{"formula": "cubic NiIr", "sg": "Pm-3m", "case": "pressure: 1.5 GPa", "xc": "MACE-MPA-0 (machine-learned potential)", "mean atomic volume [Å3/atom]": 12.8}
{"formula": "Al4AsP3", "sg": "P-43m", "case": "+1.5% biaxial strain in the (111) plane", "xc": "GFN1-xTB (tight binding)", "mean atomic volume [Å3/atom]": 21.9}
{"formula": "monoclinic ZrMoO5", "sg": "Pm", "case": "+1% isotropic strain within the (010) plane", "xc": "PBEsol", "mean atomic volume [Å3/atom]": 13.8}
{"formula": "α-CsPbI3", "sg": "Pm-3m", "xc": "MACE-MPA-0 (machine-learned potential)", "mean atomic volume [Å3/atom]": 52.7, "experiment": "CsPbI3 (Pnma): volume 44.39 Å³/atom (293 K, diffraction)"}
{"formula": "rhombohedral Pd4Al3Ge", "sg": "R3", "xc": "PBE", "mean atomic volume [Å3/atom]": 15.0}
{"formula": "permingeatite (Cu3SbSe4)", "case": "+1% isotropic strain within the (001) plane", "xc": "PET-OMAD-S (machine-learned potential)", "mean atomic volume [Å3/atom]": 22.2, "experiment": "unstrained Cu3SbSe4 (I-42m): volume 22.59 Å³/atom (diffraction)"}
{"formula": "tetragonal Sn2STe", "sg": "P4/mmm", "xc": "PBE", "mean atomic volume [Å3/atom]": 29.3}
{"formula": "monoclinic CoPd2Ni3", "sg": "C2", "case": "-1% strain applied along the [001] axis", "xc": "MACE-MPA-0 (machine-learned potential)", "mean atomic volume [Å3/atom]": 12.6}
{"formula": "GeSiO4", "sg": "Cmmm", "case": "+0.5% biaxial strain in the (100) plane", "xc": "rigid-ion Morse (force field)", "mean atomic volume [Å3/atom]": 8.9}
{"formula": "cubic PZT 50/50", "sg": "Fm-3m", "xc": "r2SCAN", "mean atomic volume [Å3/atom]": 13.2}
{"formula": "cubic tungsten(VI) oxide", "case": "-0.5% isotropic strain within the (001) plane", "xc": "PBE", "mean atomic volume [Å3/atom]": 13.7, "experiment": "unstrained WO3 (P21/c): volume 13.24 Å³/atom (diffraction)"}
{"formula": "rhombohedral In4AlP5", "sg": "R3m", "xc": "PBE", "mean atomic volume [Å3/atom]": 25.3}
{"formula": "monoclinic Hf4S5Se2Te", "sg": "Cm", "xc": "PBEsol", "mean atomic volume [Å3/atom]": 23.8}
{"formula": "tetragonal YNi2Si2", "sg": "I4/mmm", "case": "+0.75% isotropic strain within the (001) plane", "xc": "PBEsol", "mean atomic volume [Å3/atom]": 14.7, "experiment": "unstrained YNi2Si2 (I4/mmm): volume 14.97 Å³/atom (diffraction)"}
{"formula": "hexagonal MoAl5", "sg": "P6322", "xc": "WC", "mean atomic volume [Å3/atom]": 15.2, "experiment": "volume 15.43 Å³/atom (diffraction)"}
{"formula": "cubic copper(I) oxide", "sg": "Pn-3m", "case": "+1.5% strain applied along the [111] axis", "xc": "PBEsol", "mean atomic volume [Å3/atom]": 12.6, "experiment": "unstrained Cu2O (Pn-3m): volume 12.96 Å³/atom (diffraction)"}